Q: What does r2SCAN+rVV10 give for SrCaBe$_2$O$_4$ (space group P2$_1$, #4)?
A: The density is 4.00 g/cm3 and the cohesive energy E$_c$ is 5.96 eV atom⁻¹.

Q: What does r2SCAN+U+rVV10 give for LiCrF$_6$(2$\bar{1}$0) surface (space group P$\bar{1}$, #2)?
A: The surface energy σ is 0.2 J m⁻².

Q: What does r2SCAN+D4 give for Sb16Te3 (space group R-3m)?
A: The elongation of the equilibrium crystal habit is 1, the Wulff shape flatness is 2.29, the area fraction of the dominant facet family in the Wulff shape is 50 %, the weighted surface energy of the Wulff shape is 0.31 J m⁻², the ΔE$_f$ (5 nm particle) is 0.062 eV atom⁻¹ and the Wadell sphericity of the Wulff polyhedron is 0.79.

Task: estimate the r2SCAN result for Ni$_3$V$_2$O$_8$(100) surface (space group P4$_3$32, #212).
Answer: surface energy σ 1.0 J m⁻²

Task: estimate the r2SCAN result for Ti$_2$TaO$_2$N(10$\bar{1}$2) surface (space group P3$_1$21, #152).
Answer: surface energy σ 2.1 J m⁻²

Q: What does r2SCAN+rVV10 give for GdMg3(BF4)8 (space group P-1)?
A: The density is 3.08 g/cm3, the signed distance to the hull of all other phases (positive above) is 76 meV atom⁻¹ and the cohesive energy E$_c$ is 5.30 eV atom⁻¹.

Experimentally, UO2(SeO3) (P21/m) has a volume of 15.22 Å³/atom (diffraction).
Q: What does r2SCAN+D4 give for UO2(SeO3) (space group P21/m)?
A: The average volume per atom is 15 A^3/atom.

Q: What does r2SCAN+U give for Ni13RuO14 (space group R-3)?
A: The magnetization M is 0.1 μ_B/atom.

Q: What does r2SCAN give for CsGaSe$_2$ (space group C2/c, #15)?
A: The shear elastic modulus is 7 GPa and the Young's modulus of elasticity is 18 GPa.

Q: What does r2SCAN give for In$_5$Te(111) surface (space group Cm, #8) (remark: perhaps lowered by a distortion)?
A: The surface energy σ is 0.2 J m⁻².

Task: estimate the r2SCAN result for Mg$_8$Cd$_8$Sn$_{16}$P$_{31}$N(10$\bar{1}$) surface (space group P1, #1).
Answer: surface energy σ 0.8 J m⁻²

Task: estimate the r2SCAN+U result for PtTi$_2$O$_6$ (space group P4$_2$/mnm, #136).
Answer: shear elastic modulus 99 GPa and Young's modulus of elasticity 262 GPa